rev-vdW-DF2 predicts that Re₄Y₂SiGeC₂ (Amm2) has a V/N of 15.8 Å3/atom.
SevenNet-l3i5 (machine-learned potential) predicts that PdCo₃V₃TiSi₄ (Pm) has a bulk modulus B of 187 GPa.
PBE+D3 predicts that a sheet of InGaS2 (P-3m1) (4 layers) has a CBM depth below vacuum of 4.59 eV.
RPBE predicts that the (100) surface of NbCrN (P4/nmm) (7.6 Å film) (remark: doubtful) has a mean density of states in a window of roughly ±0.2 eV centred on EF of 0.847 states/eV per atom.
DFT (PBE) gives a 2D form of BiNbCl (P3m1) (4-layer) (remark: doubtful: the differences between the cells may be largely numerical noise or rounding) a mean density of states in a window of roughly ±0.2 eV centred on EF of 0.560 states/eV per atom.
HSEsol gives zirconium replacing lutetium in YLuO₃ (P3m1) (+1% (0001) epitaxial strain, dopant fraction 1/6) a calculated widest gap in the density of states around EF of 5.222 eV and a calculated E_LUMO − E_HOMO of 0.000 eV.
PW91 predicts that the (001) surface of SnC (Pnnm) (5.3 Å film) has a work function of 4.43 eV.
DFT (PBEsol) gives a neutral Al-on-Mg antisite in MgMo4Al (C2/m) (36-atom cell) a mean radial displacement of the defect's first coordination shell (positive outward) of -0.027 angstrom and a maximum host-atom displacement of 0.064 angstrom.
DFT-LDA predicts that oxygen replacing nitrogen (next to 3 Al and 1 Ga) in AlGaN₂ (Pmn2₁) (1 out of 16) has a total magnetic moment per cell of 0.902 Bohr magnetons and a largest on-site spin moment of 0.177 Bohr magnetons.
DFT (PBE) predicts that an AlInPAs(112̄0) slab (P3m1) (6.2 Å thick layer) has a CBM depth below vacuum of 4.48 eV.
DFT (PBEsol) gives the neutral gold vacancy in AuPt₇ (Fm3̄m) (calculated in a cell of 32 atoms) a mean radial displacement of the defect's first coordination shell (positive outward) of -0.080 angstrom and a maximum host-atom displacement of 0.080 angstrom.
DFT (PBEsol) gives an Os₂LuSi₂(100) slab (I4/mmm) (4.1 Å thick layer) a surface energy σ of 2.56 J/m2.
DFT (PBEsol) predicts that Ti₂TaNbSi₄ (Pmmm) has a mean density of states in a window of roughly ±0.4 eV centred on EF of 0.513 states/eV per atom.
DFT (PBE) predicts that S substituting for N (next to 1 Al and 3 Ga) in Ga3AlN2P2 (P3m1) (12.5% S) has a calculated E_LUMO − E_HOMO of 0.000 eV.
When WMoS4 (alloy, P63/mmc) is measured, the optical gap is 1.87 eV (1 layer, reflectance contrast at room temperature). HSE06 hybrid DFT gives a sheet of WMoS4 (Pmma) (3 layers) a calculated bandgap energy of 1.59 eV.
DFT (PBEsol) gives Ba2TiSnO6 (P4/mmm) a V/N of 13.4 Å3/atom.
rev-vdW-DF2 predicts that a NbLaO₄(001) slab (I4₁/a) (5.9 Å thick layer) has an E_vac − E_VBM of 6.91 eV.
r²SCAN+rVV10 gives a sheet of NbSnS2Se2 (Cm) (2 layers) a mean density of states in a window of roughly ±0.2 eV centred on EF of 0.409 states/eV per atom.
PBE+rVV10L gives a neutral selenium-on-sulfur antisite defect in MoTaS₂Se₂ (P6̄m2) (calculated in a cell of 24 atoms) (remark: doubtful) a mean density of states in a window of roughly ±0.4 eV centred on EF of 0.382 states/eV per atom.
Measurements on InAs (F-43m) find a = 6.06 Å (cubic) and a density of 5.66 g/cm³ (sphalerite). DFT (PBE) predicts that cubic InAs (F4̄3m) has a lattice parameter a of 6.188 angstrom, a crystal density of 5.319 g/cm^3, a mean nearest-neighbour (NN) spacing of 2.679 angstrom and a mean bond length at the As site for 4-fold coordination of 2.679 angstrom.
optB86b-vdW predicts that the (110) surface of Li2MgTl (Fm-3m) (9.4 Å film) (remark: doubtful: it includes the strain energy of another functional's geometry) has a surface energy σ of 0.68 J/m2.
DFT (PBE) predicts that SiGe₃ (P3m1) has a calculated E_LUMO − E_HOMO of 0.070 eV.
r2SCAN meta-GGA gives cadmium replacing indium in Al₂InP₂As (P3m1) (25% Cd doping) (remark: doubtful: the moment doesn't fit the electron count, so bands are partly filled on this k-mesh) a total magnetic moment per cell of 0.553 Bohr magnetons and a largest on-site spin moment of 0.084 Bohr magnetons.
HSE06 hybrid DFT gives an AlSc₃N₄(112̄0) slab (R3̄m) (6.2 Å thick layer) a CBM depth below vacuum of 1.98 eV.
rSCAN predicts that a Cd₂STe(112̄0) slab (R3m) (4.4 Å thick layer) has a CBM depth below vacuum of 3.65 eV.
DFT (PBE) predicts that Ga₃InP₄ (R3m) has a lattice parameter a of 3.971 angstrom and a lattice parameter c of 39.02 angstrom.
DFT-LDA predicts that Cu₆Sr₂P₅ (I4/mmm) has a mean density of states in a window of roughly ±0.4 eV centred on EF of 0.219 states/eV per atom.
In the lab, Ga2O3 (R-3c) shows a band gap of 5.1 eV (α, corundum). DFT (PBE) gives alpha-Ga2O3 (R-3c) a calculated bandgap energy of 2.77 eV.
DFT (PBEsol) gives CoMo (P4/mmm) a ⟨vF⟩ of 5.400 10⁵ m/s.
r²SCAN+rVV10 predicts that Zn₄Hg₃CdSe₈ (R3m) has a hole eff. mass (directional harmonic avg.) of 0.105 m₀.
DFT (PBE) predicts that the (11-20) surface of InGaAsSb (R3m) (8.5 Å film) (remark: doubtful: it includes the strain energy of another functional's geometry) has a surface energy σ of 0.22 J/m2.
DFT-LDA predicts that a sheet of MoSeTe (R3m) (3 layers) (remark: doubtful) has a CBM depth below vacuum of 3.64 eV.